Calculated properties

r2SCAN gives GeOs12Si11 (P3) a r2SCAN full-QHA average linear CTE at room temperature of 4.4 ppm/K and a percentage of the positive CTE contribution offset by negative-Grüneisen modes at room temperature (r2SCAN) of 0.00 %.
r²SCAN+rVV10 predicts that BeO4Se (I-4) has a r2SCAN full-QHA average linear CTE at room temperature of 12.0 ppm/K, a percentage of the positive CTE contribution offset by negative-Grüneisen modes at room temperature (r2SCAN) of 0.00 %, a lowest principal thermal expansivity at room temperature from r²SCAN of -3.0 ppm/K and a maximum directional CTE α_max (r2SCAN, 300 K) of 19.1 ppm/K.
r2SCAN gives NOP (I-43m) a r2SCAN full-QHA average linear CTE at room temperature of 2.6 ppm/K and a percentage of the positive CTE contribution offset by negative-Grüneisen modes at room temperature (r2SCAN) of 45 %.
r2SCAN predicts that O4Rh2Zn spinel has a r2SCAN full-QHA average linear CTE at room temperature of 5.3 ppm/K and a percentage of the positive CTE contribution offset by negative-Grüneisen modes at room temperature (r2SCAN) of 3 %.
r2SCAN predicts that MnSe (P6_3/mmc) has a r2SCAN full-QHA average linear CTE at room temperature of 17.9 ppm/K and a percentage of the positive CTE contribution offset by negative-Grüneisen modes at room temperature (r2SCAN) of 0.00 %.
r2SCAN predicts that spinel MgO4Rh2 has a r2SCAN full-QHA average linear CTE at room temperature of 4.6 ppm/K, a percentage of the positive CTE contribution offset by negative-Grüneisen modes at room temperature (r2SCAN) of 7 % and a ratio of lattice thermal conductivity to coefficient of linear thermal expansion at room temperature (r2SCAN) of 12.32 MW/m.
r2SCAN predicts that Ca3MgAl6O12 (R3m) has a r2SCAN full-QHA average linear CTE at room temperature of 3.7 ppm/K and a percentage of the positive CTE contribution offset by negative-Grüneisen modes at room temperature (r2SCAN) of 22 %.
r2SCAN predicts that MgN4P2 (R-3) has a r2SCAN full-QHA average linear CTE at room temperature of 1.9 ppm/K, a percentage of the positive CTE contribution offset by negative-Grüneisen modes at room temperature (r2SCAN) of 21 % and a r2SCAN thermoelastic relaxation strength Δ at room temperature of 0.86 parts per thousand.
r2SCAN predicts that CaO6PtSn2 (Cmmm) has a r2SCAN full-QHA average linear CTE at room temperature of 6.1 ppm/K, a percentage of the positive CTE contribution offset by negative-Grüneisen modes at room temperature (r2SCAN) of 3 % and a ratio of lattice thermal conductivity to coefficient of linear thermal expansion at room temperature (r2SCAN) of 3.18 MW/m.
r2SCAN gives 3R-AlCuO2 a r2SCAN full-QHA average linear CTE at room temperature of 6.6 ppm/K, a percentage of the positive CTE contribution offset by negative-Grüneisen modes at room temperature (r2SCAN) of 0.00 % and a ratio of lattice thermal conductivity to coefficient of linear thermal expansion at room temperature (r2SCAN) of 9.55 MW/m. Experiment gives it a linear thermal expansion coefficient of 11 10⁻⁶/K (delafossite, along a).
r2SCAN predicts that Mg3Ta6O11 (P-3m1) has a r2SCAN full-QHA average linear CTE at room temperature of 5.4 ppm/K, a percentage of the positive CTE contribution offset by negative-Grüneisen modes at room temperature (r2SCAN) of 1 % and a ratio of lattice thermal conductivity to coefficient of linear thermal expansion at room temperature (r2SCAN) of 3.31 MW/m.
r2SCAN predicts that B2Ca3O6 (Pnnm) has a r2SCAN full-QHA average linear CTE at room temperature of 8.7 ppm/K, a percentage of the positive CTE contribution offset by negative-Grüneisen modes at room temperature (r2SCAN) of 6 % and a r2SCAN mismatch in average coefficient of linear thermal expansion at room temperature against a target of 17 × 10⁻⁶/K of 8.6 ppm/K.
r2SCAN predicts that Co2SbV (Fm-3m) has a r2SCAN full-QHA average linear CTE at room temperature of 10.9 ppm/K, a percentage of the positive CTE contribution offset by negative-Grüneisen modes at room temperature (r2SCAN) of 0.00 % and a r2SCAN-estimated thermal pressure coefficient αK_T at high temperature of 5.99 MPa/K.
r2SCAN predicts that Li4IrGa2 (R-3m) has a r2SCAN full-QHA average linear CTE at room temperature of 30.7 ppm/K, a percentage of the positive CTE contribution offset by negative-Grüneisen modes at room temperature (r2SCAN) of 0.00 % and an Eα² at room temperature (Young's modulus E, mean linear CTE α from r2SCAN) of 47.9 J/(m³ K²).
r2SCAN gives HfNiTa (P4/mbm) a r2SCAN full-QHA average linear CTE at room temperature of 8.9 ppm/K, a percentage of the positive CTE contribution offset by negative-Grüneisen modes at room temperature (r2SCAN) of 0.00 % and a thermal mismatch stress per kelvin on silicon (r2SCAN thermal expansion) of 1.19 MPa/K.
r2SCAN predicts that BaO3Tl (Imma) has a r2SCAN full-QHA average linear CTE at room temperature of 16.9 ppm/K and a percentage of the positive CTE contribution offset by negative-Grüneisen modes at room temperature (r2SCAN) of 0.00 %.
r2SCAN gives Ti2CoCu (Fm-3m) a r2SCAN full-QHA average linear CTE at room temperature of 9.0 ppm/K, a percentage of the positive CTE contribution offset by negative-Grüneisen modes at room temperature (r2SCAN) of 0.00 % and a r2SCAN-estimated thermal pressure coefficient αK_T at high temperature of 3.95 MPa/K.
r2SCAN gives AuGaO2 (R-3m) a r2SCAN full-QHA average linear CTE at room temperature of 8.3 ppm/K, a percentage of the positive CTE contribution offset by negative-Grüneisen modes at room temperature (r2SCAN) of 0.00 % and a ratio of lattice thermal conductivity to coefficient of linear thermal expansion at room temperature (r2SCAN) of 2.83 MW/m.
r2SCAN predicts that calcite-type AlBO3 has a r2SCAN full-QHA average linear CTE at room temperature of 5.4 ppm/K, a percentage of the positive CTE contribution offset by negative-Grüneisen modes at room temperature (r2SCAN) of 0.00 % and a ratio of lattice thermal conductivity to coefficient of linear thermal expansion at room temperature (r2SCAN) of 8.50 MW/m.
r2SCAN predicts that FNa5Nd4O16Si4 (I-4) has a r2SCAN full-QHA average linear CTE at room temperature of 12.5 ppm/K, a percentage of the positive CTE contribution offset by negative-Grüneisen modes at room temperature (r2SCAN) of 1 % and a r2SCAN mismatch in average coefficient of linear thermal expansion at room temperature against a target of 17 × 10⁻⁶/K of 5.3 ppm/K.
r2SCAN gives B20 MnSi (P213) a r2SCAN full-QHA average linear CTE at room temperature of 9.9 ppm/K and a percentage of the positive CTE contribution offset by negative-Grüneisen modes at room temperature (r2SCAN) of 0.00 %.
r2SCAN gives NbCu3 (Cmcm) a r2SCAN full-QHA average linear CTE at room temperature of 11.8 ppm/K, a percentage of the positive CTE contribution offset by negative-Grüneisen modes at room temperature (r2SCAN) of 0.00 % and a thermal mismatch stress per kelvin on silicon (r2SCAN thermal expansion) of 2.38 MPa/K.
r2SCAN predicts that Al12Hf8Ta5Ti3 (P6mm) has a r2SCAN full-QHA average linear CTE at room temperature of 7.6 ppm/K and a percentage of the positive CTE contribution offset by negative-Grüneisen modes at room temperature (r2SCAN) of 0.00 %.
r2SCAN gives Ge4Li4Nd3 (Immm) a r2SCAN full-QHA average linear CTE at room temperature of 15.4 ppm/K, a percentage of the positive CTE contribution offset by negative-Grüneisen modes at room temperature (r2SCAN) of 0.00 % and an Eα² at room temperature (Young's modulus E, mean linear CTE α from r2SCAN) of 23.9 J/(m³ K²).
r2SCAN predicts that Ir3LuSi7 (R-3c) has a r2SCAN full-QHA average linear CTE at room temperature of 6.7 ppm/K and a percentage of the positive CTE contribution offset by negative-Grüneisen modes at room temperature (r2SCAN) of 0.00 %.
r2SCAN gives Al2HgSb4Si (I-42m) a r2SCAN full-QHA average linear CTE at room temperature of 6.3 ppm/K and a percentage of the positive CTE contribution offset by negative-Grüneisen modes at room temperature (r2SCAN) of 12 %.
r2SCAN predicts that CaIrSi3 (I4mm) has a r2SCAN full-QHA average linear CTE at room temperature of 10.8 ppm/K and a percentage of the positive CTE contribution offset by negative-Grüneisen modes at room temperature (r2SCAN) of 0.00 %.
r2SCAN gives Ba2HfO6Zr (Fm-3m) a r2SCAN full-QHA average linear CTE at room temperature of 6.2 ppm/K and a percentage of the positive CTE contribution offset by negative-Grüneisen modes at room temperature (r2SCAN) of 8 %.
r2SCAN predicts that CaVO2 (R-3m) has a r2SCAN full-QHA average linear CTE at room temperature of 9.4 ppm/K and a percentage of the positive CTE contribution offset by negative-Grüneisen modes at room temperature (r2SCAN) of 0.00 %.
r2SCAN gives PdBi (P63/mmc) a r2SCAN full-QHA average linear CTE at room temperature of 14.5 ppm/K and a percentage of the positive CTE contribution offset by negative-Grüneisen modes at room temperature (r2SCAN) of 0.00 %.
r2SCAN predicts that Al2SiO5 (Pnnm) has a r2SCAN full-QHA average linear CTE at room temperature of 6.2 ppm/K, a percentage of the positive CTE contribution offset by negative-Grüneisen modes at room temperature (r2SCAN) of 2 %, a lowest principal thermal expansivity at room temperature from r²SCAN of 0.4 ppm/K, a maximum directional CTE α_max (r2SCAN, 300 K) of 10.9 ppm/K, an axial CTE anisotropy Δα (max − min) at room temperature, r2SCAN of 10.5 ppm/K and a coefficient of linear thermal expansion α along the lowest-expansion axis (300 K, r²SCAN) of 0.4 ppm/K. Measurements on it find a linear thermal expansion coefficient of 8.5 10⁻⁶/K (300 to 1273 K, powder XRD).
r2SCAN gives CaO3Pt (Cmcm) a r2SCAN full-QHA average linear CTE at room temperature of 7.6 ppm/K, a percentage of the positive CTE contribution offset by negative-Grüneisen modes at room temperature (r2SCAN) of 0.00 % and a ratio of lattice thermal conductivity to coefficient of linear thermal expansion at room temperature (r2SCAN) of 3.58 MW/m.